Ba2Au(PO4)2 (C2/m) | r²SCAN | shear modulus: 23 GPa | Young's modulus E: 61 GPa
Al2SeSi (I-42d) | r²SCAN | shear modulus: 36 GPa | Young's modulus E: 91 GPa
orthorhombic barium orthosilicate (Pnma) | r²SCAN | shear modulus: 38 GPa | Young's modulus E: 98 GPa
Ga5Ni6Sc2 (Pm-3) | r²SCAN | shear modulus: 70 GPa | Young's modulus E: 183 GPa
PaOs3B (P63/mmc) | r²SCAN | shear modulus: 127 GPa | Young's modulus E: 329 GPa
As2F13FeH3O (Pnma) | r2SCAN+U+rVV10 | shear modulus: 13 GPa | Young's modulus E: 33 GPa
Mn3FeV2F12 (P2) | r2SCAN+U | shear modulus: 32 GPa | Young's modulus E: 85 GPa
MoNi3Ti4 (Pmma) | r²SCAN | shear modulus: 38.8 GPa | Young's modulus E: 108 GPa
vanadium monoxide (VO) (P2/c) | r2SCAN+U | shear modulus: 107 GPa | Young's modulus E: 267 GPa
Sc2I2Br (C2/m) | r2SCAN+D4 | shear modulus: 10 GPa | Young's modulus E: 24 GPa
Re2Ru3Os2Ir5 (Amm2) | r²SCAN | shear modulus: 223 GPa | Young's modulus E: 562 GPa
B2 iron rhodium (Pm-3m) | r²SCAN | shear modulus: 86 GPa | Young's modulus E: 227 GPa [experimental value: Young's modulus = 170 GPa (measured Young's modulus)]
CuNiS4 (P21/c) | r²SCAN | shear modulus: 54 GPa | Young's modulus E: 135 GPa
Nb7O9V2 (P4/mmm) | r²SCAN | shear modulus: 143 GPa | Young's modulus E: 358 GPa
AgAsSe2 (R-3m) | r²SCAN | shear modulus: 26 GPa | Young's modulus E: 71 GPa
CdGa2P4Sn (I-4) | r²SCAN | shear modulus: 43 GPa | Young's modulus E: 108 GPa